Calculated properties

[DFT-r2SCAN] Ni7Sn (P-6m2), in the unit cell of Ni7Ge: net magnetization = 0.41 μ_B/atom
[mBEEF] FeMoB2 (Amm2): net magnetization = 0.54 μ_B/atom
[DFT-PBEsol] FeRuZn6 (Cmcm), [010]–[001] shear strain: +2.25%: net magnetization = 0.00 μ_B/atom
[DFT-r2SCAN] Fe4Co2SiGe (P-4m2), +2.25% shear strain between [001] and [100]: net magnetization = 1.39 μ_B/atom
[DFT-PBEsol] SrLaVO4 (Cmmm): net magnetization = 0.26 μ_B/atom
[r2SCAN+rVV10] TaFe2 (Fd-3m): net magnetization = 1.39 μ_B/atom
[WC] Al2Fe3Ge (R-3m) (remark: not the ground state): net magnetization = 0.76 μ_B/atom
[DFT-PBEsol] CuFeNi4 (Pmmm): net magnetization = 0.77 μ_B/atom
[rev-vdW-DF2] V3S3Se2Te (P3m1): net magnetization = 0.25 μ_B/atom
[DFT-r2SCAN] Mn4HgO5 (I4/m), in the ferromagnetic phase: net magnetization = 1.93 μ_B/atom
[DFT-PBEsol] Nb4ZrFe5 (P4/mmm), at 6 GPa: net magnetization = 0.37 μ_B/atom
[DFT-PBEsol] FeSn2TaO8 (Immm) (remark: not the ground state): net magnetization = 0.42 μ_B/atom
[DFT-HSE06] NaLi2CrO4 (I-42m), under 5 GPa: net magnetization = 0.12 μ_B/atom
[r2SCAN+SOC] TiTaFeCo (F-43m), biaxially strained by -2% in the (001) plane: net magnetization = 0.46 μ_B/atom
[rMGGAC] Hf2VS6 (R-3), biaxially strained by +3% in the (0001) plane: net magnetization = 0.11 μ_B/atom
[WC] MnAl (Pm-3m), uniaxial strain ∥ [111]: +0.75%: net magnetization = 0.94 μ_B/atom
[DFT-PBEsol] Cu2MnI4 (Fmm2): net magnetization = 0.00 μ_B/atom
[rev-vdW-DF2] VMo4S4Se6 (P3m1): net magnetization = 0.02 μ_B/atom
[DFT-r2SCAN] Zr2IrCo (R-3m), [110]–[001] shear strain: +1.5%: net magnetization = 0.00 μ_B/atom
[BEEF-vdW] UAl2 (Fd-3m), +2.4% uniaxial strain along [001]: net magnetization = 0.98 μ_B/atom
[DFT-PBEsol] EuHCl (P4/nmm), uniaxial strain ∥ [110]: +1%: net magnetization = 2.33 μ_B/atom
[optPBE-vdW] MgMnF6 (Fm-3m), ↑↓↑↓ spin order: net magnetization = 0.00 μ_B/atom
[DFT-r2SCAN] Ti4CoAg8Al3 (P4/mmm), under 8 GPa: net magnetization = 0.40 μ_B/atom
[DFT-r2SCAN] Pt4Ni3 (R3), ferromagnetic (0001) planes stacked antiferromagnetically: net magnetization = 0.00 μ_B/atom
[DFT-HSE06] ErZrCo2 (P4/mmm): net magnetization = 1.11 μ_B/atom
[r2SCAN+D3(BJ)] Ti3VS3Se5 (P3m1): net magnetization = 0.09 μ_B/atom
[DFT-PBEsol] Na2CoF6 (Fm-3m): net magnetization = 0.11 μ_B/atom
[DFT-r2SCAN] UGe2 (Cmmm), biaxially strained by +3% in the (100) plane: net magnetization = 0.75 μ_B/atom [measured: unstrained UGe2 (orthorhombic, ferromagnetic, Cmmm): saturation moment per atom 0.4667 μB]
[DFT-PBEsol] ScCrO4 (Cmcm): net magnetization = 0.17 μ_B/atom
[DFT-HSE06] Mg2MnCl6 (C2/m), ferromagnetic (001) planes stacked antiferromagnetically: net magnetization = 0.00 μ_B/atom
[DFT-HSE06] V2MoSe6 (P-6m2): net magnetization = 0.22 μ_B/atom
[DFT (LDA)] BaVO3 (Pm-3m), +3% uniaxial strain along [111], other dimensions held (remark: doubtful): net magnetization = 0.00 μ_B/atom